1. SiGe [P-3m1], -1.5% uniaxial strain along [0001]: Tersoff (force field) strain energy per atom 2.458 meV per atom, uniaxial stress σ (positive in tension) -2.485 GPa
2. hafnium(IV) selenide, 2D sheet, biaxially strained in plane by +1.6%: PBE strain energy per atom 5.517 meV per atom, average in-plane stress (tensile positive) 1.301 N/m
3. gallium(III) nitride: B3LYP calculated E_gap 3.63 eV; vs experimental value: band gap 3.5 eV (bulk)
4. rhombohedral RuPt [#166], +1% equibiaxial strain in (0001): PET-MAD-S 1.6 (machine-learned potential) mean atomic volume 14.5 A^3/atom
5. LiAg7 [Fm-3m]: PBE+rVV10L mean atomic volume 17.1 A^3/atom
6. GeBi3SbS7 [P3m1], -3% biaxial strain in the (0001) plane: WC electron effective mass 0.22 m₀
7. orthorhombic RhIr3O8 [#65], -1% equibiaxial strain in (001): vdW-DF mean atomic volume 11.0 A^3/atom
8. monoclinic Zn2GeSiN4 [#7]: PET-MAD-S 1.6 (machine-learned potential) (remark: without LO-TO splitting) highest optical phonon frequency at Γ 861 cm^-1
9. HfSnTe2Se2 [C2]: PBE θD^el 95.55 K
10. rhombohedral Co5Pd [#155]: SevenNet-0 (machine-learned potential) Voigt–Reuss–Hill shear modulus 47.99 GPa, isotropic Young's modulus in the Voigt–Reuss–Hill (VRH) scheme 132.1 GPa, single-crystal elastic constant C11 230.6 GPa, single-crystal elastic constant C12 163.2 GPa, single-crystal elastic constant C13 125.4 GPa, single-crystal elastic constant C33 313.1 GPa
11. tetragonal barium manganese arsenide [#139], non-spin-polarized: rSCAN (remark: doubtful: it includes the strain energy of another functional's geometry) energy relative to the FM-initialized state 763.6 meV per Mn atom
12. trigonal TaNbC [#156]: RPBE mean density of states in a window of roughly ±0.2 eV centred on EF 0.284 states/eV per atom, Fermi-surface average of vF 3.443 10⁵ m/s
13. La2FeAlO6 [R-3]: PBEsol ΔHf -2.94 eV per atom
14. TiSiO4 [C2], +1% biaxial strain in the (010) plane: MACE-MPA-0 (machine-learned potential) strain energy per atom 1.030 meV per atom, mean in-plane stress (negative in compression) 1.042 GPa
15. Si6C5Ge [Cm], -4.5% biaxial strain in the (010) plane: WC mean density of states in a window of roughly ±0.4 eV centred on EF 0.052 states/eV per atom
16. trigonal MoReS4 [#164], pressure: 0.5 GPa: PBE+D3(BJ) mean atomic volume 16.8 A^3/atom
17. orthorhombic Ag2FeGaF7 [#74]: r²SCAN maximum local spin moment 3.760 Bohr magnetons
18. tausonite (strontium titanium oxide), pressure: 4 GPa: TPSS electron effective mass 0.55 m₀; vs experimental value: SrTiO3 (Pm-3m): electron mass 1.3 m_e (density-of-states, degenerate n-type, Schottky barrier tunnelling)
19. Ta [Im-3m], at 10 GPa: AM05 mean atomic volume 16.8 A^3/atom; vs experimental value: Ta (Im-3m) at ambient pressure: volume 18.01 Å³/atom (diffraction)
20. monoclinic InGa3Al2N6 [#8]: HSE06@PBE calculated E_gap 2.97 eV
21. trigonal Na2Fe2C2O7 [#163]: PBE+U maximum local spin moment 3.660 Bohr magnetons
22. CuAl3 [P4/mmm]: PBE (remark: doubtful: it includes the strain energy of another functional's geometry) ΔE relative to P-3m1 -68.06 meV per atom
23. NaCuO [I4/mmm]: PBE+D2 calculated E_gap 1.26 eV
24. trigonal Ba2TiNbS6 [#164]: LDA mean atomic volume 21.7 A^3/atom
25. Ni [Fm-3m]: PW91 mean density of states in a window of roughly ±0.2 eV centred on EF 1.686 states/eV per atom, Fermi-surface average of vF 2.801 10⁵ m/s, degree of spin polarisation around EF -79.35 %, maximum local spin moment 0.659 Bohr magnetons; vs experimental value: ordered moment 0.6 μB (for Ni, reduced to saturation at 0 K)
26. Sr2TiMoTe6 [P-3m1]: PBEsol ΔHf -0.72 eV per atom
27. famatinite-type Ga0.75Al0.25As, uniaxial strain ε = +2% along [100]: PBEsol (remark: without LO-TO splitting) highest optical phonon frequency at Γ 350 cm^-1
28. cryolite-type Na3ScCl6, ε_biax = -2.4% in the (001) plane, all other strains zero: PBE mean nearest-neighbour distance 2.573 Å, shortest bond length from Cl to its first coordination sphere 2.475 Å, distance from chlorine to the furthest atom in its first coordination sphere 3.038 Å
29. Ti2CN [R-3m], +2.25% biaxial strain in the (0001) plane, other dimensions held: PET-OMat-S (machine-learned potential) strain energy per atom 18.48 meV per atom, mean in-plane stress (negative in compression) 12.90 GPa
30. monoclinic Cd3SSeTe [#8]: PET-OMAD-S (machine-learned potential) bulk modulus B0 49 GPa
31. cubic PtHgSi [#216]: PBEsol calculated E_gap 0.00 eV
32. monoclinic ordered Zr0.25Ti0.75O2 [#10]: LDA ΔHf -3.51 eV per atom